Calculated properties

[DFT-r2SCAN] Zn3Ni2Sc3 [Cmcm]: shear modulus = 25 GPa, Young's modulus (Y) = 70 GPa
[DFT-r2SCAN] AuGd [Cmcm]: formation enthalpy = -0.88 eV atom⁻¹
[DFT-r2SCAN] AgZnMn4Se8 [F-43m]: V/N = 21.9 Å³/atom
[DFT-r2SCAN] Sc3GeTe2 [R-3m], (01-15) surface: γ_surf = 0.85 J/m2
[r²SCAN, at 300 K with vibrations] Ga2Mn6C [Fm-3m]: r2SCAN volume at 300 K including vibrational effects = 13.23 Å³/atom
[r²SCAN+rVV10] TaNbB [Cmcm], (101) surface: work function Φ = 4.55 eV
[r²SCAN+rVV10] LuCs3I6(001) [C2] (remark: perhaps lowered by a distortion): γ_surf = 0.20 J/m2
[Boltzmann equation in r²SCAN+U] Mn2SiO4 [Pnma] (remark: without scattering by spins): lattice thermal conductivity anisotropy κ_max/κ_min at 300 K (r2SCAN+U) = 2.03, lattice thermal conductivity κl along the lowest-conductivity direction, calculated with r²SCAN+U at 300 K = 2.36 W/mK, Tr(κph)/3 at 300 K from the phonon Boltzmann equation at the r2SCAN+U level = 3.86 W/mK
[G₀W₀@r²SCAN] InNi2Ca2 [Cmmm], start: r²SCAN: inelastic lifetime τ of 2 eV electrons in the G0W0 approximation = 5.3 fs, electron λ_inel (2 eV, G₀W₀) = 2.5 nm, G0W0 quasiparticle lifetime of holes 2 eV below the Fermi level = 2.5 fs, hole λ_inel (2 eV, G₀W₀) = 0.3 nm, electron λ_inel (5 eV, G₀W₀) = 0.6 nm
[DFT-HSE06] WMgSr2O6 [I4/m]: calculated direct band gap = 4.58 eV, calculated band gap with SOC = 4.54 eV, crystal density = 6.45 g/cm³, signed distance to the hull of all other phases (positive above) = -46 meV atom⁻¹ [measured: optical gap = 3.6 eV (at room temperature, from the onset of optical absorption), band gap = 3.6 eV (powder, diffuse reflectance)]
[DFT-HSE06] CuCrF6 [R-3]: calculated direct band gap = 1.46 eV
[DFT-r2SCAN] SrAg2SiS4 [I-42m]: formation enthalpy = -1.02 eV atom⁻¹
[r²SCAN+U with the gap of HSE06, with independent particles] Fe3V(PO4)4 [Pm]: imaginary part of the film's refractive index at 193 nm = 0.44, real part of the film's complex refractive index at 193 nm = 1.63
[DD-r²SCANH with spin-orbit coupling] Ag2CdSiS4 [Pc]: calculated bandgap energy = 3.03 eV [measured: Ag2CdSiS4 (Pmn21): band gap = 2.56 eV (powder, diffuse reflectance)]
[DFT-r2SCAN] AuBe5-type Cu5Zr: bulk modulus B0 = 156 GPa
[DFT-r2SCAN] Pt3Co [Pm-3m]: bulk modulus B0 = 244 GPa
[DFT-r2SCAN] Y5SiSe4 [I4/m]: bulk modulus B0 = 79 GPa
[DFT-r2SCAN] Zr3Hf4N8 [C2/m]: shear modulus = 172 GPa, Young's modulus (Y) = 418 GPa
[Boltzmann equation in r²SCAN+U] TiFe3Bi3BaO12 [R3]: relative contribution of phonon coherences to the lattice thermal conductivity at 300 K (BTE, r2SCAN+U) = 32.49 %, mean relative phonon linewidth at 300 K (BTE, r2SCAN+U) = 4.78 %
[r²SCAN+rVV10] AlCuSeS [Cc]: crystal density = 4.25 g/cm³, signed distance to the hull of all other phases (positive above) = 5 meV atom⁻¹, cohesive energy = 4.26 eV atom⁻¹
[a photodiode's simulation (drift-diffusion, with HSE06's gap and AMSET on r²SCAN's bands)] NaGe2N3 [Cmc2_1], wavelength: 355, thickness: 2000, diameter: 50, bias: 3, gap: HSE06, bands: semilocal (remark: for evenly absorbed light, since the calculation absorbs none): bandwidth (BW) as a photodiode = 1.47 GHz, photodiode saturation current density = 238.8 A/cm²
[DFT-r2SCAN] CdCa5O6 [C2/m]: crystal density = 4.15 g/cm³, signed distance to the hull of all other phases (positive above) = 0 meV atom⁻¹, cohesive energy = 5.28 eV atom⁻¹
[r²SCAN+rVV10] BiPbIn [Pnma]: middle principal plasma frequency normalised by the highest = 0.85, solar absorptivity of a planar surface = 21 %, visible light transmittance of a film 200 nm thick = 0.00 %, localized surface plasmon resonance quality factor −ε1/ε2 at 555 nm = 1.04, reflectance (555 nm) = 78 %, variation of reflectance R with polarisation at 555 nm = 3 points
[AMSET without the carriers' screening of phonons (r²SCAN's bands fitted to HSE06's, with spin-orbit coupling)] Be2MgSe3 [Cc]: fraction of electron scattering due to polar phonons in the pure crystal at 900 K = 97 %, AMSET n-type PF_best/PF_worst at 900 K and the optimal doping for the best axis = 1.3, n-type PF_max at 900 K (AMSET, best axis) = 15.3 μW/(cm K²), AMSET n-type conductivity at 900 K for n = 10¹⁹ cm⁻³ = 33 S/cm, electron mobility at n = 10¹⁹ cm⁻³ and 900 K (AMSET) = 21 cm²/(V s)